At the DFT (r2SCAN) level, SrAl$_{3}$ (space group P6$_{3}$/mmc) shows an rms electron velocity at the Fermi level of 5.60 10⁵ m/s.

According to DD-RSH-CAM with spin-orbit coupling, Rb$_{2}$TiTeO$_{6}$ (space group R3) has a calculated E$_{gap}$ of 6.0 eV.

At the phonons at Γ and the response to a field (r2SCAN+rVV10) level, CsPO$_{3}$ (caesium metaphosphate) (space group P2$_{1}$/c) shows a DC dielectric constant specified in the AMSET settings of 5.6 and an effective polar-mode energy E$_{po}$ of 31 meV.

At the r2SCAN+rVV10 level, Zn$_{5}$TeSe$_{4}$ (space group I$\bar{4}$m2) shows a formation energy of -0.8 eV per atom.

According to r2SCAN+rVV10, Mg4ZnSe5 (space group Cmc21) has a formation energy of -1.3 eV per atom.

At the revTPSS level, Zr3In (space group Pm-3m) shows an atomic volume of 22 Å^3/atom. Measurements on Zr3In (Pm-3m) find a volume of 22.18 Å³/atom (diffraction).

According to r2SCAN+U, Cd6MnO8 (space group Fm-3m) has a r2SCAN+U BTE phonon MFP at 50% thermal conductivity accumulation at 300 K of 54.5 nm and a four-phonon scattering fraction for heat-carrying modes at 300 K from the Boltzmann transport equation with r2SCAN+U of 9.0 %.

According to DFT (r2SCAN), Co$_{2}$Ga$_{3}$ (space group P$\bar{3}$m1) (remark: the magnetic order is undecided) has a magnetic moment per atom of 0.3 Bohr magnetons per atom.

At the DFT (r2SCAN) level, ZrS (zirconium monosulfide) (space group P4/nmm) shows a magnetic moment per atom of 0.0 Bohr magnetons per atom.

According to r2SCAN with the coupling to phonons, HfCu$_{4}$Ag (space group F$\bar{4}$3m) has an electronic specific heat coefficient γ calculated with r2SCAN of 11.68 mJ/(mol K²).

According to hybrid DFT (HSE06), MgZnGe$_{2}$As$_{4}$ (space group I$\bar{4}$) has a calculated lowest direct bandgap of 1.22 eV.

At the DFT (r2SCAN) level, the (102) Y$_{2}$B$_{4}$C surface (space group Immm) shows a work function of 3.1 eV.

At the r2SCAN+rVV10 level, the (010) Cu$_{2}$S$_{3}$ surface (space group Fdd2) shows a surface energy σ of 0.5 J/m².

At the DFT (r2SCAN) level, MgSi$_{23}$ (space group Pm$\bar{3}$n) shows a formation energy of 0.1 eV per atom.

According to r2SCAN+rVV10, Sn$_{5}$Te$_{6}$ (space group R$\bar{3}$m) has a phonon mean free path at 50% cumulative lattice thermal conductivity at 300 K (BTE, r2SCAN) of 17.3 nm and a 4ph scattering rate Γ$_{4ph}$ normalised by the total rate for heat-carrying modes at 300 K (BTE with r2SCAN force constants) of 10.1 %.

At the r2SCAN+rVV10 level, NaSn$_{4}$Se$_{8}$ (space group P$\bar{3}$m1) shows a modulus of elasticity in shear of 14 GPa and a Young modulus of 36 GPa.